Computed values

ZrSi₂ (#63) ((001) plane strained biaxially by +3.6%) was studied in PET-OMAD-S (machine-learned potential), where its volume per atom equals 17.1 A^3/atom. When unstrained ZrSi2 (Cmcm) is measured, the volume is 16.79 Å³/atom (diffraction). TiMo (#65) ((001) plane strained biaxially by +0.5%) was studied in DFT (PBE), where its volume per atom equals 16.0 A^3/atom. wurtzite AlSb was studied in GW (G0W0@PBE), where its calculated E_gap equals 1.66 eV. In experiments on AlSb (phase not stated), the band gap is 1.65 eV (77 K, indirect). Within DFT (PBE), Al3P2As (Imm2) (+1.6% biaxial strain in the (001) plane) is found to have an energy difference ΔE with respect to the unstrained lattice of 3.987 meV per atom and an average in-plane stress (tensile positive) of 1.830 GPa. WMoO₆ (#11) (+3% biaxial strain parallel to (001), zero out-of-plane strain) was studied in rev-vdW-DF2, where its calculated min. direct gap equals 2.477 eV. Within DFT (PBE), PdPt₂Ni₉ (#65) is found to have a formation energy from the elements of -0.04 eV atom⁻¹. Sr2MnO3 (Immm) was studied in SevenNet-0 (machine-learned potential), where its GH equals 42.58 GPa, its Young's modulus (Voigt–Reuss–Hill average) equals 107.6 GPa, its VRH Poisson's ratio equals 0.264, its polycrystalline P-wave velocity equals 5.203 km/s, its vt (polycrystal) equals 2.946 km/s and its θD from elastic constants equals 389.6 K. Within DFT (PBEsol), HfTi₄C₂N₃ (#160) ((0001) plane strained biaxially by -1%) is found to have a density of states N(E) averaged over approximately EF ± 0.2 eV of 0.281 states/eV per atom, an energy difference ΔE with respect to the unstrained lattice of 3.858 meV per atom and an average in-plane stress (tensile positive) of -6.093 GPa. Within DFT (PBEsol), Mn (#229) is found to have a D_calc of 8.695 g/cm³, a mean nearest-neighbour distance of 2.389 Å, an a-axis length of 2.758 Å and a Mn-site bond length averaged over the 8 nearest neighbours of 2.389 Å. Experiment gives Mn (I-43m) a density of 7.3 g/cm³ (near STP). Within DFT (PBEsol), Sr₂HfRuO₆ (#12) ((100) plane strained biaxially by -0.5%) is found to have a maximum first-shell bond length around oxygen of 2.050 Å and a (100) out-of-plane strain of 0.254 %. Within RPBE, TaTiC (#156) is found to have a calculated E_gap of 0.00 eV. Within DFT-LDA, WCo (#187) (same cell size and shape as WRu) is found to have a net spin moment of 0.26 μ_B/atom. L12 Ni₃Si ((111) plane strained biaxially by +1.2%) was studied in DFT (PBEsol), where its ⟨vF⟩ equals 1.657 10⁵ m/s, its energy difference ΔE with respect to the unstrained lattice equals 4.223 meV per atom and its average in-plane stress (tensile positive) equals 5.444 GPa. Within DFT (PBEsol), MgGeN₂ (#156) (under uniaxial strain of +3% in the [0001] direction, other dimensions fixed) (remark: without LO-TO splitting) is found to have a maximum zone-center phonon frequency (no LO-TO splitting) of 796 cm-1. Within PBE+D3(BJ), Ga2NP (P-6m2) is found to have a volume per atom of 19.4 A^3/atom. Within PET-OMAD-S+D3(BJ) (machine-learned potential), AgAlSSe (#160) is found to have a formation energy from the elements of -0.50 eV atom⁻¹. InGa₂Al₃N₆ (#156) ((112̄0) plane strained biaxially by -0.8%) was studied in MACE-MPA-0 (machine-learned potential), where its energy difference ΔE with respect to the unstrained lattice equals 1.564 meV per atom and its average in-plane stress (tensile positive) equals -2.650 GPa. Within DFT (PBE), NbMo3N4 (C2/m) (+1% biaxial strain in the (010) plane, other dimensions held) is found to have a mean nearest-neighbour distance of 2.191 Å, a min. Mo–1NN distance of 2.182 Å and a maximum first-shell bond length around molybdenum of 2.251 Å. spinel ZnFe₂O₄ (alternating spin-up and spin-down (001) planes) was studied in DFT (PBEsol), where its D_calc equals 6.041 g/cm³ and its mean nearest-neighbour distance equals 1.924 Å. As measured, ZnFe2O4 (franklinite, Fd-3m) has a density of 5.32 g/cm³. WC-type MoP ((101̄0) plane strained biaxially by -2%) was studied in SevenNet-l3i5 (machine-learned potential) (remark: without LO-TO splitting), where its maximum zone-center phonon frequency (no LO-TO splitting) equals 381 cm-1. When unstrained MoP (P-6m2) is measured, the highest zone-centre phonon is 409 cm⁻¹ (single crystal, Raman at room temperature). Ge5Si2C (P3m1) (+1.5% uniaxial strain along [11-20]) was studied in DFT-LDA, where its energy difference ΔE with respect to the unstrained lattice equals 1.799 meV per atom and its applied uniaxial stress (σ > 0 for tension) equals 2.131 GPa. A sheet of Zr2S3Se was studied in DFT (PBEsol), where its calculated min. direct gap equals 0.728 eV. Within MACE-MPA-0 (machine-learned potential), Nb₂TiVSi₄ (#25) (under uniaxial strain of +2.4% in the [100] direction) (remark: doubtful: it relaxed to a cell whose proportions differ from the given one's by over 8%) is found to have a volume per atom of 15.0 A^3/atom. half-Heusler MnPtSn (F-43m) was studied in DFT (PBEsol), where its density of states N(E) averaged over approximately EF ± 0.2 eV equals 0.651 states/eV per atom, its ⟨vF⟩ equals 5.179 10⁵ m/s, its spin polarization P close to the Fermi level equals -23.95 % and its largest local magnetic moment (spin contribution) equals 3.669 μ_B. In the lab, it shows an ordered moment of 3.52 μB (cubic half-Heusler, for Mn, 2 K, powder neutron diffraction).